8H-ZnS by HISS -> calculated direct gap Eg,dir 3.944 eV; vs measured: band gap = 3.83 eV (8H)
AuAgCl6 (R-3, no. 148), (0001) plane strained biaxially by -1% by N12 -> calculated direct gap Eg,dir 0.556 eV
SrCl2 (P42/mnm), on the lattice of CaCl2 by B3PW91 -> calculated direct gap Eg,dir 7.523 eV; vs measured: unstrained SrCl2 (Fm-3m): band gap = 7.5 eV (Cl K and L2)
MgBeZnSe3 (P3m1), +2.4% shear strain between [1-100] and [0001] by GGA-PBEsol -> calculated direct gap Eg,dir 2.040 eV
LiSeO3F (C2/m, no. 12) by rev-vdW-DF2 -> calculated direct gap Eg,dir 3.793 eV
Ga5P3As2 (C2, no. 5) by HSE -> calculated direct gap Eg,dir 2.222 eV; vs measured: GaP0.6As0.4 (alloy, F-43m): smallest direct gap = 2.16 eV (polycrystal, 1e+17 carriers per cm³, 300 K, electroreflectance)
RbKBr2F2 (Cmcm, no. 63), +3% (100) biaxial strain, out-of-plane dimension fixed by r²SCAN -> calculated direct gap Eg,dir 2.413 eV
HfPtO4 (I4_1md, no. 109) by HSEsol -> calculated direct gap Eg,dir 2.867 eV, hole effective mass (harmonic mean over directions) 1.504 m₀, VRH shear modulus G 95.05 GPa, Young's modulus (Voigt–Reuss–Hill average) 254.4 GPa, elastic stiffness c11 508.5 GPa, elastic stiffness c12 24.59 GPa
AgIn4AlTe8 (P-42m) by HISS -> calculated direct gap Eg,dir 1.477 eV
Pb2ScNbO6 (P4/mmm), on the lattice of Pb2AlNbO6 by HSE -> calculated direct gap Eg,dir 2.112 eV; vs measured: unstrained Pb2ScNbO6 (alloy, Pm-3m): band gap = 3.2 eV (optical absorption edge)
YLuO3 (Pnma, no. 62), (001) plane strained biaxially by +3% by HISS -> calculated direct gap Eg,dir 6.758 eV
BaYAuTe3 (P2_1/m, no. 11) by B1WC -> calculated direct gap Eg,dir 1.137 eV
KAuICl (R3m, no. 160) by evGW@r2SCAN -> calculated direct gap Eg,dir 6.972 eV
CsRbCl2 (P4/mmm, no. 123) by HSE -> calculated direct gap Eg,dir 6.464 eV
SiO2 (Ima2) by CAM-B3LYP -> calculated direct gap Eg,dir 10.41 eV; vs measured: SiO2 (P42/mnm): optical gap = 8.75 eV (single crystal, 290 K, optical absorption threshold)
AlN (P42/mnm), -3% uniaxial strain along [110] by HSE -> calculated direct gap Eg,dir 5.304 eV; vs measured: AlN (F-43m): smallest direct gap = 5.93 eV (film, spectroscopic ellipsometry)